Q: What does r2SCAN+D3(BJ) give for SeTe₃Zr₂ (space group Pm, no. 6)?
A: The mean interlayer distance is 6.656 angstrom.

Q: What does HSE12s give for a (010)-oriented Cu₂S₃Si surface (space group Fdd2, no. 43) (16.5 Å thick)?
A: The calculated Eg^dir is 2.535 eV.
Experiment gives bulk Cu2S3Si (Cc) a band gap of 2.56 eV (powder).

Task: estimate the r2SCAN+rVV10 result for a (110)-oriented Cr₂MnV surface (space group F4̄3m, no. 216) (8.0 Å thick) (remark: doubtful: the run may have ended in a false, metastable or unconverged electronic or spin state).
Answer: magnetization M 1.09 Bohr magnetons per atom

Task: estimate the HSE result for Zr on the Ti site in CdO₃Ti (space group Pmc2₁, no. 26) (substitution level 1/8).
Answer: calculated largest energy gap near the Fermi level 3.954 eV and calculated gap between the highest occupied and lowest unoccupied levels 3.954 eV
In experiments on undoped CdO3Ti (phase not stated), the band gap is 2.8 eV.

Task: estimate the GGA-PBEsol result for FeNb₂Ta₃ (space group Cmmm, no. 65).
Answer: volume 16.3 Å³ per atom

Task: estimate the PBEsol+U result for Er on the Mg site in Al₂MgO₄ spinel (space group Fd3̄m, no. 227) (substitution level 1/8) (remark: doubtful).
Answer: net μ_spin per cell 2.51 μB and maximum local spin moment 2.525 μB

Task: estimate the r²SCAN result for BiF₆In (space group R3̄, no. 148).
Answer: calculated largest energy gap near the Fermi level 4.812 eV and calculated gap between the highest occupied and lowest unoccupied levels 4.812 eV

Q: What does DD-r2SCANH give for a neutral vacancy on the La sublattice (site 2 of 3) in La₃LuO₆ (space group Pm, no. 6) (30-atom host supercell) (remark: doubtful)?
A: The calculated largest energy gap near the Fermi level is 2.649 eV and the net μ_spin per cell is 3 μB.

Task: estimate the LDA result for NiPdPt₂S₈ (space group C2/m, no. 12) (remark: doubtful: it includes the strain energy of another functional's geometry).
Answer: heat of formation -0.48 eV per atom

Q: What does BEEF-vdW give for a (110)-oriented full-Heusler Ni₂SnZr surface (8.8 Å thick)?
A: The surface energy per unit area is 1.52 J/m2.

Q: What does GGA-PBEsol give for B₁₁CMo₂₀ (space group C222, no. 21)?
A: The electronic density of states near the Fermi level (within about 0.4 eV) is 0.528 states/eV per atom.

Q: What does LDA give for a neutral Pt interstitial in Sr2PtH4 (space group I4/mmm) (35-atom cell, from the pure elements) (remark: doubtful: it includes the strain energy of another functional's geometry)?
A: The defect formation enthalpy ΔHf is -1.16 eV.